Within mBEEF, indium gallium zinc oxide (space group R3m, No. 160) is found to have a calculated direct band gap of 1.877 eV. In the lab, InGaZnO4 (R-3m) shows a band gap of 3.27 eV (powder, optical gap).